Simulation summary

compound & symmetry & measured & functional & volume [Å³ per atom] \\
\hline
tetragonal LaC2 & I4/mmm, no. 139 & volume = 16.95 Å³/atom (diffraction) & PET-OMat-S (machine-learned potential) & 17.1 \\